First-principles data

Crystal  Symmetry  Method  Result  observed
A-site-ordered perovskite BaLaCo2O6  P4/mmm  DFT (r2SCAN)  volume magnetization μ_0M 0.48 T; spin polarization at the Fermi level -43 %  saturation moment per atom 0.3 μB (5 K, SQUID magnetometry)
pyrochlore Lu2V2O7  Fd-3m  r2SCAN+U  volume magnetization μ_0M 0.19 T  saturation moment per atom 0.169 μB (pyrochlore, 4.2 K)
Ba2VO4  P2_1/c, No. 14  r2SCAN+U  volume magnetization μ_0M 0.096 T  -
MnSe2I12  C2/m, No. 12  r2SCAN+U+rVV10  volume magnetization μ_0M 0.075 T; spin polarization at the Fermi level 58 %  -
M2-phase VO2  -  r2SCAN+U  volume magnetization μ_0M 0.39 T  -
Ba2LuIrO6  Fm-3m  DFT (r2SCAN)  volume magnetization μ_0M 0.16 T; spin polarization at the Fermi level -100 %  -